Calculations on tetragonal LiYO2 (I41/amd) with PBEsol yield a lowest optical phonon at the zone centre (negative if imaginary) of 29.96 cm⁻¹, a mean electronic relative permittivity of 3.838, a long-wavelength refractive index (mean over directions) of 1.959 and a birefringence (extraordinary less ordinary index) of 0.015. With SCC-DFTB (tight binding), we obtain for BC8 Si a volume of 18.5 Å³ per atom. In the lab, it shows a volume of 18.26 Å³/atom (diffraction).